Calculated properties

Na₂ThSb₂ [P3̄m1] was studied in PET-OMat-S (machine-learned potential), where its elastic stiffness constant C44 equals 19.41 GPa, its Voigt-Reuss-Hill Poisson ratio ν_VRH equals 0.262, its polycrystalline longitudinal sound velocity equals 3.305 km s⁻¹, its transverse elastic wave velocity in the polycrystal equals 1.876 km s⁻¹ and its Debye temperature derived from elastic moduli equals 195.4 K.
PtNiSe₄ [C2/m] was studied in r²SCAN+D3(BJ), where its lowest ω_opt(Γ) (< 0 if imaginary) equals 94.44 1/cm.
ZrTiZn₂Cu₂In₂ [P4̄m2] was studied in r²SCAN+SOC, where its volume per atom equals 16.4 A^3/atom.
Within DFT-PBEsol, Ta₂NbC₂N [Cm] is found to have an E_form of -0.63 eV atom⁻¹.
Within vdW-DF3-opt2, InGaZnO₄ (indium gallium zinc oxide) [R3m] (-3% biaxial strain in the (0001) plane) is found to have an E(ε) − E(0) of 21.08 meV atom⁻¹ and an average in-plane stress (tensile positive) of -9.470 GPa.
Within DFT-PBEsol, RuAl₂ [I4/mmm] (remark: without LO-TO splitting) is found to have a highest Γ-point phonon frequency of 450 1/cm.
CaAuSb [P63mc] was studied in rSCAN, where its E_form equals -0.91 eV atom⁻¹.
Within MACE-MPA-0 (machine-learned potential), Ir₂CuZn₅ [I4/mmm] is found to have a compression modulus of 159 GPa.
BaTaNbO6 [Cm] (+1.5% uniaxial strain along [001], other dimensions held) was studied in RS-DDH, where its theoretical bandgap energy equals 6.08 eV.
In₂GaAl₂Sb₅ [Imm2] was studied in DFT-PBEsol (remark: doubtful: the gap is so narrow that the bands may be inverted), where its directionally averaged hole effective mass (harmonic mean) equals 0.059 mₑ.
Within optPBE-vdW, HfTa₂V₃C₃ [P3m1] is found to have an E_form of -0.52 eV atom⁻¹.
Within HISS+SOC, Li2Al2SSe3 [C2] is found to have a theoretical bandgap energy of 4.33 eV.
ZrZnGa₂ [P4/mmm] (at 1.5 GPa) was studied in PET-MAD-S 1.6 (machine-learned potential), where its lowest ω_opt(Γ) (< 0 if imaginary) equals 110.6 1/cm.
SrCaSc4O8 [F-43m] (+2.25% biaxial strain in the (110) plane, other dimensions held) was studied in revTPSS, where its theoretical bandgap energy equals 3.76 eV.
Within DFT-PBEsol, NaInSe₂ [C2] is found to have an E_form of -0.76 eV atom⁻¹.
In6N3PAs2 [P31m] was studied in PET-MAD-S 1.6 (machine-learned potential), where its E_form equals -0.03 eV atom⁻¹.
Within DFT (LDA), Zr₂Ti₃Ir [R3̄m] is found to have a density of states within about 0.2 eV of the Fermi energy of 1.123 states/eV per atom.
Within DFT-r2SCAN, Nb5W [Cmmm] is found to have a D_calc of 10.19 g/cc, an average nearest-neighbour interatomic distance of 2.808 Å, a lattice constant a of 4.659 Å, a lattice constant b of 13.88 Å, a unit-cell parameter c of 3.265 Å and a ⟨d_NN⟩ (W site, 8-fold coordination) of 2.816 Å.
Ca₃S₂BrCl [Cm] was studied in DFT (LDA) (remark: doubtful: it includes the strain energy of another functional's geometry), where its E_form equals -2.35 eV atom⁻¹.
Within DFT-PBEsol, MgLaRu₂Ge₂ [P4mm] is found to have a density of states within about 0.2 eV of the Fermi energy of 0.433 states/eV per atom, a VRH shear modulus G of 44.47 GPa, a polycrystalline Young's modulus (Hill) of 115.5 GPa, an elastic stiffness constant C11 of 195.9 GPa, an elastic stiffness constant C12 of 69.99 GPa and an elastic stiffness constant C13 of 54.62 GPa.
Within PET-OMat-S (machine-learned potential), YMn₂Si₂ [I4/mmm] (on the lattice of ScMn2Si2) (remark: without LO-TO splitting) is found to have a highest Γ-point phonon frequency of 424 1/cm.
Si₅C₂Ge₃ [R3m] (at 6 GPa) was studied in HSE12s, where its volume per atom equals 15.6 A^3/atom.
YAuSi [P6̄m2] was studied in OFR2, where its volume per atom equals 20.3 A^3/atom. Experiment gives YAuSi (P63mc) a volume of 20.03 Å³/atom (diffraction).
Within DFT-PBEsol, AgSn₂ [Pnnm] is found to have a density of states within about 0.2 eV of the Fermi energy of 0.394 states/eV per atom.